Relaxed structures from a DFT study of Pb on Ce's site in CeO2 (Fm-3m)

They can include metastable forms and reference structures, such as a clean host or a free molecule. Learned potentials proposed many of the starting structures, and made any amorphous part.

A periodic cell (Ce19O40Pb), relaxed in r2SCAN with forces of up to 0.20 eV/Å left:
60
Lattice="-2.7188 5.4377 8.1565 8.1565 5.4377 2.7188 -8.1565 5.4377 -2.7188" pbc="T T T"
O -4.083 4.077 -1.356
O -6.817 6.782 -1.381
O -4.088 6.799 -1.358
Ce -2.709 2.714 0.007
Ce -5.439 5.439 -0.005
Ce -0.006 5.438 -0.001
Ce -2.713 8.161 -0.001
O -6.794 6.801 1.35
O -1.338 9.533 1.339
O 1.348 9.525 1.345
O -4.075 4.08 1.367
O -1.36 4.081 1.367
O 1.36 4.074 1.358
O -4.077 6.796 1.367
O -1.356 6.805 1.364
O 1.367 6.796 1.358
O -4.067 9.512 1.364
Ce -0.005 2.716 2.716
Ce -2.713 5.445 2.724
Ce 2.725 5.431 2.719
Pb 8.153 5.44 2.723
Ce -5.434 8.157 2.727
Ce 0.005 8.161 2.713
Ce -2.71 10.876 2.717
O -1.359 4.077 4.092
O 1.367 4.077 4.078
O -4.078 6.798 4.092
O -1.352 6.801 4.087
O 1.368 6.796 4.074
O 4.087 6.798 4.079
O 6.813 6.79 4.067
O -9.54 9.537 4.102
O -6.807 9.517 4.079
O -4.082 9.521 4.082
O -1.358 9.513 4.068
O 1.363 9.517 4.072
O -4.084 12.235 4.076
O -1.361 12.237 4.074
Ce -0.004 5.439 5.439
Ce -2.717 8.153 5.44
Ce 2.719 8.155 5.44
Ce -5.436 10.88 5.439
Ce -0.004 10.877 5.436
Ce -2.726 13.595 5.441
O -4.054 6.778 6.819
O -1.371 6.791 6.811
O 1.35 6.798 6.796
O -4.083 9.507 6.796
O -1.361 9.517 6.795
O 1.36 9.519 6.791
O 4.078 9.519 6.802
O -4.082 12.234 6.799
O -1.362 12.243 6.796
O 1.357 12.232 6.79
Ce -0.002 8.156 8.155
Ce 2.723 10.876 8.163
Ce 0 13.598 8.154
O 1.369 9.517 9.513
O 4.093 9.524 9.526
O 1.371 12.239 9.516

A periodic cell (Ce19O40Pb, charge +2), relaxed in r2SCAN with forces of up to 0.39 eV/Å left:
60
Lattice="-2.7188 5.4377 8.1565 8.1565 5.4377 2.7188 -8.1565 5.4377 -2.7188" pbc="T T T"
O -4.084 4.071 -1.324
O -4.225 6.831 -1.3
Ce -2.67 2.678 0.008
Ce 0.011 5.442 0.029
Ce -2.784 8.082 0.042
Pb -0.239 10.615 0.04
Ce -5.379 5.332 0.069
O -6.807 6.789 1.121
O -4.048 4.046 1.377
O -1.358 4.047 1.383
O 1.395 4.001 1.401
O -4.081 6.741 1.418
O -1.352 6.751 1.427
O 1.379 6.81 1.386
O -1.434 9.416 1.401
O -4.116 9.483 1.37
O 1.285 9.622 1.414
Ce 2.736 5.444 2.734
Ce -5.446 8.168 2.71
Ce -0.069 2.783 2.762
Ce -2.7 5.441 2.776
Ce 0.008 8.129 2.785
Ce -2.726 10.868 2.754
O -1.337 4.083 4.108
O 1.339 4.077 4.116
O 6.941 6.702 4.127
O -4.079 6.848 4.103
O 1.399 6.772 4.103
O 4.149 6.775 4.081
O -6.82 9.534 4.11
O -4.103 9.541 4.096
O -1.365 9.538 4.092
O 1.382 9.484 4.118
O -9.58 9.61 4.126
O -4.065 12.238 4.105
O -1.375 12.268 4.114
O -1.34 6.818 4.191
Ce -2.761 8.219 5.443
Ce -0.008 10.919 5.407
Ce 0.044 5.415 5.465
Ce 2.765 8.147 5.453
Ce -5.464 10.893 5.468
Ce -2.737 13.591 5.468
O 1.339 12.28 6.717
O -3.992 6.73 6.835
O 1.417 6.843 6.829
O -1.265 6.923 6.791
O -4.081 9.489 6.816
O 4.106 9.539 6.83
O -1.33 9.615 6.806
O 1.417 9.598 6.784
O -4.137 12.193 6.841
O -1.382 12.3 6.825
Ce 0.165 8.352 8.122
Ce 2.754 10.94 8.146
O -1.464 6.725 8.224
Ce -0.021 13.619 8.17
O 4.019 9.445 9.544
O 1.398 9.58 9.523
O 1.397 12.271 9.489

A periodic cell (Ce19O40Pb, charge +4), relaxed in r2SCAN with forces of up to 0.98 eV/Å left:
60
Lattice="-2.7188 5.4377 8.1565 8.1565 5.4377 2.7188 -8.1565 5.4377 -2.7188" pbc="T T T"
O -4.099 4.089 -1.342
O -4.189 6.837 -1.337
Ce -2.674 2.703 -0.009
Ce -5.385 5.35 0.047
Ce 0.013 5.451 0.013
Ce -2.775 8.076 0.04
Pb -0.258 10.553 0.011
O 1.33 1.346 0.645
O -6.812 6.788 1.127
O 1.277 9.623 1.348
O -4.058 4.048 1.364
O -1.356 4.032 1.358
O 1.389 4.068 1.374
O -4.08 6.737 1.39
O 1.392 6.84 1.361
O -1.448 9.397 1.391
O -4.119 9.485 1.36
O -1.339 6.737 1.458
Ce -0.048 2.784 2.739
Ce 2.748 5.466 2.719
Ce -5.447 8.16 2.684
Ce -2.753 10.856 2.733
Ce -2.705 5.434 2.764
Ce -0.003 8.12 2.775
O 6.967 6.693 4.043
O -1.399 12.262 4.047
O -1.331 4.076 4.087
O 1.339 4.081 4.093
O 1.401 6.772 4.077
O 4.154 6.782 4.07
O -4.079 6.858 4.093
O -6.821 9.542 4.094
O -4.1 9.549 4.081
O -1.374 9.54 4.062
O 1.371 9.485 4.075
O -9.59 9.634 4.106
O -4.12 12.249 4.091
O -1.336 6.818 4.308
Ce 0.066 5.394 5.422
Ce 2.751 8.159 5.423
Ce -2.761 8.254 5.404
Ce -0.009 10.921 5.375
Ce -2.752 13.567 5.43
Ce -5.478 10.893 5.454
O 1.341 12.283 6.701
O -3.894 6.72 6.83
O 1.292 6.855 6.787
O -4.088 9.482 6.79
O -1.325 9.524 6.771
O 4.113 9.541 6.8
O 1.437 9.623 6.764
O -4.127 12.18 6.84
O -1.374 12.272 6.782
O -1.363 6.798 7.407
Ce 0.197 8.424 8.144
Ce 2.764 10.937 8.115
Ce -0.003 13.605 8.144
O 4.008 9.418 9.497
O 1.415 9.608 9.526
O 1.442 12.287 9.463

A periodic cell (Ce19O40Pb, charge -2), relaxed in r2SCAN:
60
Lattice="-2.7188 5.4377 8.1565 8.1565 5.4377 2.7188 -8.1565 5.4377 -2.7188" pbc="T T T"
O -6.708 6.879 -1.28
Ce -2.717 2.719 -0.021
Ce -5.441 5.438 -0.01
Ce -2.718 8.155 -0.022
O -4.084 4.073 1.333
O -1.365 4.095 1.33
O -4.084 6.802 1.333
O -1.365 6.78 1.33
O -4.115 9.519 1.344
O 1.343 4.094 1.353
O 4.045 4.081 1.356
O -6.799 6.793 1.385
O 1.342 6.78 1.354
O 4.044 6.793 1.357
O -1.451 9.43 1.435
O 1.448 9.432 1.439
Ce -0.005 2.717 2.705
Ce -2.718 5.437 2.692
Ce 2.707 5.437 2.701
Ce -5.438 8.156 2.708
Ce -0.006 8.156 2.706
Ce -2.719 10.875 2.7
O -1.37 4.083 4.031
O -4.077 6.791 4.029
O -1.369 6.791 4.031
O -9.426 9.434 3.977
O 1.348 4.075 4.071
O 1.349 6.8 4.07
O 4.041 6.793 4.062
O -6.761 9.52 4.066
O -4.064 9.512 4.058
O -1.349 9.522 4.097
O 1.357 9.52 4.104
O -4.062 12.237 4.057
O -1.348 12.228 4.097
O 6.705 6.881 4.154
Ce 0.001 5.438 5.427
Ce -2.712 8.156 5.424
Ce 2.719 8.156 5.427
Ce -5.423 10.875 5.424
Ce -0.004 10.875 5.438
Ce -2.712 13.595 5.424
O -4.168 6.883 6.692
O -1.268 6.882 6.694
O 4.079 9.52 6.748
O 1.396 6.792 6.786
O -6.763 9.523 6.774
O -4.058 9.535 6.777
O -1.352 9.532 6.802
O 1.364 9.513 6.799
O -6.763 12.227 6.774
O -4.059 12.217 6.777
O -1.352 12.219 6.802
O 1.365 12.237 6.799
Pb -2.713 5.434 8.142
Ce -2.718 10.875 8.144
Ce 2.723 10.875 8.145
Ce -0.001 8.153 8.15
Ce 0 13.596 8.15
O 3.991 9.431 9.412

A periodic cell (Ce19O40Pb, charge -1, atomic moments summing to 0.9 μB), relaxed in r2SCAN:
60
Lattice="-2.7188 5.4377 8.1565 8.1565 5.4377 2.7188 -8.1565 5.4377 -2.7188" pbc="T T T"
O -6.749 6.848 -1.312
Pb 0.006 0.007 0.005
Ce -2.713 2.721 0.003
Ce -5.434 5.443 0.004
Ce 0.005 5.442 0.005
Ce -2.712 8.163 0.004
O -4.075 4.082 1.363
O -1.358 4.09 1.359
O 1.359 4.095 1.365
O 4.073 4.085 1.37
O -6.793 6.798 1.378
O -4.076 6.804 1.361
O -1.357 6.793 1.36
O 1.359 6.799 1.367
O 4.071 6.798 1.368
O -4.086 9.523 1.366
O -1.393 9.481 1.401
O 1.399 9.488 1.401
Ce 0.003 2.722 2.722
Ce -2.714 5.442 2.719
Ce 2.719 5.442 2.723
Ce -5.432 8.16 2.724
Ce 0.002 8.164 2.722
Ce -2.711 10.88 2.721
O -9.473 9.481 4.046
O -1.359 4.086 4.071
O 1.364 4.079 4.084
O -4.072 6.8 4.069
O -1.357 6.8 4.074
O 1.364 6.801 4.083
O 4.073 6.801 4.083
O 6.768 6.839 4.118
O -6.779 9.523 4.082
O -4.071 9.52 4.081
O -1.351 9.524 4.093
O 1.364 9.52 4.094
O -4.073 12.241 4.081
O -1.351 12.238 4.094
Ce 0.003 5.441 5.444
Ce -2.713 8.159 5.443
Ce 2.724 8.161 5.441
Ce -5.428 10.881 5.443
Ce 0.006 10.879 5.447
Ce -2.711 13.601 5.444
O -4.111 6.842 6.762
O -1.318 6.839 6.769
O 1.375 6.802 6.8
O -6.781 9.522 6.798
O -4.068 9.529 6.8
O -1.352 9.526 6.805
O 1.369 9.521 6.803
O 4.083 9.521 6.79
O -6.777 12.236 6.796
O -4.067 12.232 6.8
O -1.351 12.229 6.806
O 1.367 12.242 6.805
Ce 0.005 8.161 8.164
Ce 2.727 10.882 8.163
Ce 0.003 13.602 8.163
O 4.049 9.485 9.485

A periodic cell (Ce19O40Pb, charge +1, atomic moments summing to 0.9 μB), relaxed in r2SCAN with forces of up to 0.15 eV/Å left:
60
Lattice="-2.7188 5.4377 8.1565 8.1565 5.4377 2.7188 -8.1565 5.4377 -2.7188" pbc="T T T"
Pb -8.153 5.437 -2.716
O -6.795 6.799 -1.351
O -4.097 4.077 -1.347
O -4.076 6.806 -1.35
Ce -2.712 2.729 0.008
Ce 0.007 5.443 0.004
Ce -5.428 5.451 0.016
Ce -2.709 8.16 0.01
O 1.323 9.562 1.341
O -4.067 4.085 1.374
O -1.35 4.067 1.37
O 1.376 4.092 1.362
O -6.791 6.802 1.364
O -4.065 6.806 1.371
O -1.351 6.8 1.374
O 1.373 6.822 1.363
O -4.049 9.52 1.367
O -1.331 9.523 1.359
Ce 0.015 2.728 2.731
Ce -2.709 5.438 2.729
Ce 2.742 5.447 2.725
Ce -5.431 8.164 2.723
Ce 0.005 8.15 2.74
Ce -2.715 10.878 2.734
O 6.854 6.758 4.047
O -1.347 4.083 4.092
O 1.382 4.087 4.076
O -4.07 6.802 4.087
O -1.349 6.802 4.108
O 1.386 6.794 4.081
O 4.114 6.811 4.089
O -9.534 9.527 4.09
O -6.81 9.52 4.078
O -4.088 9.524 4.087
O -1.359 9.523 4.072
O 1.364 9.516 4.071
O -4.095 12.233 4.088
O -1.361 12.241 4.061
Ce 0.006 5.435 5.435
Ce -2.723 8.173 5.432
Ce 2.723 8.162 5.446
Ce -5.448 10.881 5.44
Ce 0.001 10.881 5.439
Ce -2.713 13.591 5.429
O -4.063 6.794 6.8
O -1.409 6.762 6.836
O 1.329 6.808 6.798
O -4.086 9.523 6.803
O -1.358 9.504 6.796
O 1.355 9.522 6.793
O 4.083 9.516 6.813
O -1.356 12.238 6.793
O 1.361 12.244 6.797
O -4.079 12.253 6.805
Ce 2.72 10.879 8.148
Ce 0.002 13.597 8.149
Ce 0.001 8.164 8.165
O 1.381 9.515 9.514
O 4.115 9.555 9.539
O 1.378 12.245 9.513

A periodic cell (Ce19O40Pb, charge +3, atomic moments summing to 0.9 μB), relaxed in r2SCAN with forces of up to 0.20 eV/Å left:
60
Lattice="-2.7188 5.4377 8.1565 8.1565 5.4377 2.7188 -8.1565 5.4377 -2.7188" pbc="T T T"
O -4.088 4.086 -1.341
O -4.233 6.843 -1.317
Ce -2.67 2.686 -0.003
Ce 0.009 5.442 0.018
Pb -0.286 10.547 0.033
Ce -5.378 5.332 0.067
Ce -2.79 8.066 0.051
O -6.807 6.785 1.117
O -4.053 4.036 1.376
O -1.353 4.032 1.368
O 1.4 4.016 1.383
O 4.133 4.172 1.385
O -4.08 6.738 1.409
O 1.389 6.824 1.373
O -1.467 9.378 1.417
O -4.123 9.483 1.374
O 1.278 9.642 1.4
O -1.343 6.732 1.456
Ce 2.747 5.458 2.731
Ce -5.452 8.169 2.7
Ce -2.734 10.868 2.75
Ce -0.057 2.776 2.757
Ce -2.71 5.427 2.765
Ce 0.009 8.129 2.781
O -1.334 4.081 4.091
O 1.341 4.084 4.107
O 6.981 6.685 4.096
O 1.409 6.769 4.083
O 4.164 6.775 4.076
O -4.079 6.857 4.09
O -6.831 9.545 4.096
O -4.103 9.543 4.094
O -1.371 9.538 4.079
O 1.372 9.476 4.111
O -9.597 9.648 4.112
O -4.096 12.246 4.1
O -1.385 12.261 4.094
O -1.335 6.818 4.268
Ce 0.052 5.396 5.43
Ce -2.772 8.238 5.409
Ce 2.758 8.153 5.448
Ce -0.005 10.921 5.402
Ce -5.474 10.897 5.453
Ce -2.741 13.582 5.451
O 1.338 12.293 6.703
O -3.938 6.713 6.813
O 1.36 6.858 6.804
O -4.082 9.478 6.8
O 4.118 9.545 6.821
O -1.322 9.581 6.787
O 1.439 9.623 6.784
O -4.148 12.172 6.849
O -1.385 12.297 6.811
O -1.247 6.93 7.077
Ce 2.767 10.953 8.138
Ce 0.215 8.418 8.152
Ce -0.018 13.623 8.158
O -1.47 6.711 8.38
O 3.994 9.399 9.515
O 1.421 12.292 9.477

A periodic cell (Ce38O78Pb), relaxed in r2SCAN:
117
Lattice="-8.1565 5.4377 8.1565 -8.1565 -8.1565 5.4377 8.1565 5.4377 8.1565" pbc="T T T"
O -1.339 -1.338 1.339
Ce -2.714 0.001 2.715
O -4.076 -4.078 4.076
O -4.078 -1.36 4.079
O -1.361 -1.361 4.07
O -4.078 1.36 4.079
O -1.362 1.362 4.072
O 1.362 1.362 4.067
Ce -5.44 -5.441 5.436
Ce -2.719 -2.721 5.438
Ce -5.437 0 5.437
Ce 0 0 5.434
Ce -2.72 2.72 5.437
Ce 2.72 2.719 5.436
O -6.816 -6.818 6.777
O -6.794 -4.086 6.799
O -4.077 -4.078 6.799
O -6.798 -1.359 6.798
O -4.077 -1.36 6.797
O -1.358 -1.36 6.797
O -6.794 1.368 6.795
O -4.077 1.359 6.796
O -1.358 1.359 6.792
O 1.358 1.359 6.792
O -6.816 4.1 6.818
O -4.087 4.076 6.795
O -1.363 4.079 6.799
O 1.362 4.078 6.797
O 4.084 4.077 6.795
Ce -8.158 -5.441 8.153
Ce -5.436 -2.718 8.158
Ce -8.156 0.002 8.156
Ce -2.719 0.002 8.156
Ce -5.44 2.722 8.158
Ce 0.001 2.719 8.156
Pb -8.154 5.437 8.155
Ce -2.721 5.437 8.157
Ce 2.723 5.437 8.156
O -9.516 -4.076 9.518
O -6.796 -4.076 9.518
O -4.079 -4.08 9.515
O -9.514 -1.354 9.516
O -6.797 -1.356 9.515
O -4.078 -1.358 9.516
O -1.36 -1.358 9.524
O -9.516 1.37 9.518
O -6.795 1.366 9.519
O -4.076 1.358 9.517
O -1.36 1.361 9.513
O 1.362 1.361 9.512
O -6.807 4.088 9.507
O -4.084 4.077 9.518
O -1.36 4.079 9.515
O 1.363 4.079 9.516
O 4.088 4.076 9.517
Ce -8.156 -2.718 10.876
Ce -2.714 -2.721 10.879
Ce -10.875 0.003 10.875
Ce -5.435 0 10.876
Ce 0.002 -0.004 10.877
Ce -8.155 2.723 10.873
Ce -2.719 2.716 10.875
Ce 2.722 2.718 10.875
Ce -5.44 5.436 10.873
Ce 0.001 5.437 10.876
O -12.239 -1.358 12.233
O -9.516 -1.36 12.235
O -6.793 -1.36 12.236
O -4.067 -1.359 12.232
O -1.36 1.348 12.232
O -9.516 1.357 12.238
O -6.794 1.357 12.237
O -4.079 1.36 12.235
O 1.362 1.354 12.233
O -6.795 4.076 12.231
O -4.076 4.075 12.235
O -1.358 4.072 12.235
O 1.36 4.074 12.235
O -4.078 6.796 12.235
O -1.36 6.794 12.232
O 1.361 6.794 12.233
O -1.338 -1.382 12.255
Ce -8.155 0 13.595
Ce -2.714 -0.005 13.597
Ce -5.437 2.717 13.596
Ce 0.001 2.716 13.595
Ce -2.719 5.437 13.592
Ce -0.001 8.159 13.597
O -1.346 -1.371 14.942
O -12.243 -1.359 14.955
O -9.519 -1.36 14.953
O -6.793 -1.36 14.952
O -4.072 -1.358 14.956
O -9.514 1.359 14.958
O -6.798 1.359 14.96
O -4.078 1.36 14.956
O -1.362 1.354 14.957
O -6.798 4.079 14.953
O -4.077 4.078 14.954
O -1.357 4.078 14.953
O -4.078 6.796 14.95
O -1.361 6.801 14.951
O -1.348 9.524 14.962
Ce -10.877 -0.002 16.314
Ce -5.436 0 16.316
Ce -8.156 2.719 16.316
Ce -2.719 2.719 16.315
Ce -5.436 5.439 16.312
Ce -2.714 8.161 16.311
O -9.518 1.356 17.678
O -6.794 1.358 17.683
O -4.078 1.36 17.673
O -6.794 4.08 17.677
O -4.076 4.081 17.671
O -4.078 6.798 17.672
Ce -5.439 2.721 19.034
O -6.804 4.069 20.399

A periodic cell (Ce38O78Pb, charge +2), relaxed in r2SCAN:
117
Lattice="-8.1565 5.4377 8.1565 -8.1565 -8.1565 5.4377 8.1565 5.4377 8.1565" pbc="T T T"
O -1.442 -1.444 1.371
Ce -2.731 0.006 2.736
O 1.361 1.365 3.813
O -4.008 -4.011 4.041
O -4.063 -1.328 4.072
O -1.329 -1.333 4.068
O -4.083 1.366 4.076
O -1.373 1.39 4.101
Ce -5.254 -5.255 5.379
Ce -2.664 -2.666 5.44
Ce -5.434 0.008 5.429
Ce 0.007 0.006 5.42
Ce -2.726 2.717 5.45
Ce 2.719 2.727 5.404
O -6.891 -6.881 5.46
O 1.352 1.362 6.683
O -9.375 -6.873 6.83
O -6.748 -4.187 6.813
O -4.012 -4.012 6.779
O -6.791 -1.393 6.788
O -4.071 -1.327 6.792
O -1.341 -1.34 6.783
O -6.799 1.381 6.791
O -4.092 1.388 6.801
O -1.362 1.365 6.795
O -6.875 4.148 6.814
O -4.114 4.091 6.796
O -1.384 4.096 6.794
O 1.348 4.078 6.789
O 4.044 4.061 6.763
Ce -2.732 0.015 8.143
Ce -0.011 2.736 8.127
Ce -8.23 -5.365 8.195
Ce -5.437 -2.702 8.159
Ce -8.157 -0.001 8.151
Ce -5.462 2.743 8.154
O -9.521 -4.068 9.508
O -6.817 -4.052 9.527
O -4.09 -4.089 9.488
O -9.508 -1.363 9.505
O -4.086 -1.363 9.507
O -6.791 -1.324 9.506
O -1.372 -1.34 9.508
O -9.517 1.33 9.512
O -6.795 1.427 9.515
O -4.087 1.37 9.509
O -1.371 1.373 9.51
O 1.334 1.365 9.458
O -4.098 4.08 9.517
O -1.377 4.09 9.503
O 1.341 4.085 9.5
O 4.046 4.071 9.5
O -6.871 4.222 9.559
Ce -2.733 -2.72 10.85
Ce -0.041 0.037 10.835
Ce 2.708 2.757 10.842
Ce -8.149 -2.698 10.885
Ce -10.835 -0.007 10.851
Ce -5.421 0.013 10.873
Ce -8.142 2.706 10.899
Ce -2.712 2.708 10.867
Ce -5.366 5.363 10.922
Ce -0.002 5.434 10.866
O -6.764 -1.358 12.228
O -4.03 -1.363 12.223
O -1.28 -1.44 12.239
O -12.166 -1.324 12.231
O -9.48 -1.35 12.234
O -4.051 1.342 12.238
O -1.344 1.323 12.221
O -9.477 1.377 12.241
O -6.773 1.353 12.238
O 1.394 1.421 12.21
O -4.057 4.06 12.226
O -1.342 4.051 12.229
O 1.365 4.1 12.224
O -1.354 6.789 12.223
O 1.359 6.799 12.225
O -6.76 4.065 12.277
O -4.065 6.771 12.253
Ce -10.879 -2.7 13.587
Ce -5.434 -2.725 13.574
Ce -8.142 0.006 13.598
Ce -2.689 -0.027 13.583
Ce -5.421 2.694 13.614
Ce 0.021 2.713 13.577
Ce -2.7 5.42 13.598
Ce 0.001 8.133 13.567
O -9.559 -1.35 14.947
O -6.787 -1.361 14.944
O -4.019 -1.366 14.945
O -4.06 1.341 14.948
O -1.353 1.337 14.946
O -1.345 4.055 14.944
O -4.102 6.777 14.947
O -1.37 6.76 14.944
O -1.437 9.435 14.937
O -12.352 -1.311 14.978
O -9.484 1.371 14.965
O -6.78 1.36 14.961
O -6.797 4.078 14.992
O -4.074 4.067 14.95
Ce -10.868 0.001 16.318
Ce -5.43 -0.007 16.303
Ce -8.149 2.719 16.324
Ce -2.725 2.726 16.301
Ce -5.451 5.423 16.309
Ce -2.791 8.086 16.299
Pb -0.252 10.621 16.317
O -6.779 1.348 17.676
O -9.519 1.358 17.677
O -4.074 1.355 17.672
O -6.796 4.08 17.748
O -4.074 4.059 17.659
O -4.102 6.773 17.66
Ce -5.398 2.678 19.002
O -6.681 4.193 20.354

A periodic cell (Ce38O78Pb, charge +4), relaxed in r2SCAN with forces of up to 0.21 eV/Å left:
117
Lattice="-8.1565 5.4377 8.1565 -8.1565 -8.1565 5.4377 8.1565 5.4377 8.1565" pbc="T T T"
O -1.461 -1.466 1.391
Ce -2.74 -0.006 2.756
O 1.366 1.371 3.829
O -3.99 -3.993 4.073
O -4.056 -1.322 4.081
O -1.323 -1.332 4.081
O -4.085 1.363 4.088
O -1.375 1.387 4.091
Ce -5.208 -5.204 5.436
Ce -5.436 0.01 5.444
Ce 0.013 0.007 5.434
Ce 2.715 2.725 5.419
Ce -2.643 -2.652 5.454
Ce -2.724 2.715 5.457
O -6.871 -6.922 5.633
O 1.353 1.357 6.692
O -9.339 -6.88 6.806
O -6.743 -4.17 6.814
O -3.988 -3.989 6.82
O -6.792 -1.382 6.801
O -4.072 -1.316 6.804
O -1.333 -1.338 6.798
O -6.796 1.398 6.805
O -4.088 1.394 6.816
O -1.363 1.368 6.797
O -4.129 4.097 6.808
O -1.393 4.097 6.806
O 1.337 4.077 6.8
O 4.031 4.061 6.782
O -6.903 4.19 6.828
Ce -2.737 0.017 8.149
Ce -0.012 2.737 8.132
Ce -8.218 -5.359 8.214
Ce -5.438 -2.681 8.184
Ce -8.158 -0.003 8.163
Ce -5.456 2.738 8.169
Ce 2.719 5.429 8.15
O -9.517 -4.072 9.521
O -4.084 -4.09 9.511
O -6.812 -4.046 9.536
O -9.516 -1.366 9.517
O -4.091 -1.365 9.52
O -6.797 -1.318 9.523
O -1.382 -1.339 9.519
O -9.524 1.318 9.53
O -6.798 1.433 9.533
O -4.09 1.372 9.524
O -1.37 1.368 9.522
O 1.325 1.353 9.459
O -4.102 4.082 9.53
O -1.384 4.086 9.512
O 1.337 4.076 9.513
O 4.035 4.059 9.517
O -6.876 4.231 9.56
Ce -0.053 0.044 10.824
Ce -8.154 -2.698 10.895
Ce -2.74 -2.731 10.859
Ce -10.842 -0.007 10.86
Ce -5.423 0.014 10.893
Ce -8.147 2.692 10.919
Ce -2.715 2.708 10.881
Ce 2.706 2.749 10.851
Ce -5.363 5.368 10.945
Ce 0 5.426 10.872
O -1.223 -1.468 12.247
O -6.768 -1.36 12.242
O -4.015 -1.363 12.236
O -12.215 -1.315 12.237
O -9.506 -1.349 12.247
O -1.341 1.307 12.231
O 1.404 1.38 12.206
O -1.335 4.043 12.239
O -4.053 4.058 12.239
O 1.373 4.076 12.235
O -1.355 6.786 12.239
O 1.354 6.783 12.236
O -4.049 1.343 12.253
O -9.468 1.378 12.251
O -6.771 1.352 12.253
O -6.754 4.068 12.291
O -4.062 6.769 12.262
Ce -10.879 -2.704 13.604
Ce -8.139 0.003 13.614
Ce -2.694 -0.024 13.594
Ce -5.42 2.691 13.631
Ce 0.021 2.712 13.59
Ce -2.7 5.41 13.612
Ce -0.003 8.118 13.578
O -1.47 9.402 14.933
O -9.549 -1.356 14.961
O -6.78 -1.368 14.956
O -4 -1.373 14.959
O -12.338 -1.307 14.986
O -4.058 1.335 14.959
O -1.349 1.326 14.957
O -9.474 1.369 14.977
O -6.777 1.354 14.978
O -1.344 4.041 14.952
O -6.795 4.072 15.034
O -4.071 4.064 14.961
O -1.366 6.742 14.96
O -4.105 6.77 14.965
Ce -10.852 -0.001 16.34
Ce -5.427 -0.018 16.312
Ce -8.149 2.71 16.337
Ce -2.721 2.722 16.311
Ce -5.451 5.42 16.32
Ce -2.803 8.068 16.312
Pb -0.291 10.569 16.323
O -6.773 1.336 17.689
O -9.511 1.356 17.686
O -4.075 1.353 17.687
O -4.083 4.046 17.667
O -4.11 6.759 17.683
O -6.804 4.069 17.841
Ce -5.393 2.656 18.996
O -6.665 4.217 20.623

A periodic cell (Ce38O78Pb, charge -2), relaxed in r2SCAN:
117
Lattice="-8.1565 5.4377 8.1565 -8.1565 -8.1565 5.4377 8.1565 5.4377 8.1565" pbc="T T T"
Pb 0 0 0
O -1.453 -1.454 1.449
Ce -2.717 0 2.716
O -4.075 -4.076 4.074
O -4.08 -1.362 4.082
O -1.354 -1.359 4.109
O -4.081 1.362 4.079
O -1.357 1.351 4.12
O 1.357 1.351 4.119
Ce -5.439 -5.439 5.438
Ce -2.717 -2.715 5.433
Ce -5.439 0.005 5.441
Ce 0 0 5.445
Ce -2.717 2.716 5.441
Ce 2.718 2.716 5.442
O -6.705 3.989 6.703
O -4.077 -4.074 6.799
O -6.801 -4.047 6.796
O -6.792 -1.359 6.797
O -4.078 -1.36 6.796
O -1.365 -1.359 6.797
O -6.801 1.328 6.797
O -4.077 1.355 6.795
O -1.361 1.361 6.819
O 1.361 1.361 6.82
O -4.04 4.081 6.801
O -1.347 4.075 6.796
O 1.347 4.075 6.795
O 4.04 4.081 6.801
O -6.704 -6.708 6.892
Ce -8.157 -5.447 8.156
Ce -5.439 -2.724 8.152
Ce -8.157 -0.007 8.156
Ce -2.717 -0.004 8.161
Ce -5.439 2.721 8.156
Ce 0 2.718 8.162
Ce -2.712 5.438 8.156
Ce 2.712 5.437 8.156
O -9.519 -4.085 9.518
O -6.794 -4.084 9.519
O -4.081 -4.081 9.513
O -9.518 -1.382 9.517
O -6.795 -1.383 9.517
O -4.08 -1.357 9.512
O -1.355 -1.36 9.484
O -9.513 1.318 9.507
O -6.8 1.318 9.508
O -4.075 1.358 9.518
O -1.363 1.363 9.522
O 1.363 1.362 9.521
O -4.041 4.083 9.513
O -1.346 4.077 9.519
O 1.347 4.078 9.52
O 4.041 4.083 9.513
O -6.704 3.984 9.604
Ce -8.157 -2.725 10.874
Ce -2.717 -2.719 10.878
Ce -10.873 -0.004 10.871
Ce -5.439 -0.004 10.872
Ce 0 0 10.885
Ce -8.156 2.719 10.865
Ce -2.717 2.723 10.878
Ce 2.717 2.723 10.878
Ce -5.439 5.438 10.872
Ce 0.001 5.444 10.875
O -1.453 -1.264 12.146
O -12.197 -1.364 12.237
O -9.503 -1.359 12.231
O -6.81 -1.358 12.231
O -4.116 -1.364 12.237
O -9.519 1.357 12.228
O -6.793 1.356 12.228
O -4.081 1.361 12.232
O -1.356 1.401 12.242
O 1.357 1.401 12.243
O -4.076 4.076 12.238
O -1.362 4.102 12.233
O 1.362 4.101 12.233
O -4.076 6.8 12.236
O -1.362 6.803 12.231
O 1.362 6.804 12.232
O -6.802 4.079 12.266
Ce -8.156 0.001 13.587
Ce -2.717 -0.002 13.594
Ce -5.439 2.723 13.589
Ce 0 2.726 13.594
Ce -2.718 5.443 13.598
Ce 0 8.166 13.594
O -12.197 -1.362 14.949
O -4.116 -1.362 14.949
O -9.517 1.358 14.93
O -6.795 1.358 14.93
O -1.453 9.427 14.858
O -9.503 -1.356 14.954
O -6.809 -1.356 14.953
O -1.452 -1.27 15.048
O -4.08 1.363 14.955
O -1.355 1.391 14.953
O -6.791 4.078 14.953
O -4.078 4.078 14.954
O -1.365 4.078 14.953
O -4.08 6.793 14.951
O -1.355 6.766 14.954
Ce -10.874 0.003 16.308
Ce -5.439 0.003 16.309
Ce -8.156 2.719 16.305
Ce -2.717 2.714 16.309
Ce -5.439 5.434 16.317
Ce -2.717 8.159 16.313
O -9.513 1.368 17.631
O -6.799 1.367 17.63
O -6.802 4.078 17.641
O -4.076 1.357 17.671
O -4.077 4.081 17.668
O -4.082 6.795 17.676
Ce -5.44 2.719 19.034
O -6.703 4.173 20.301
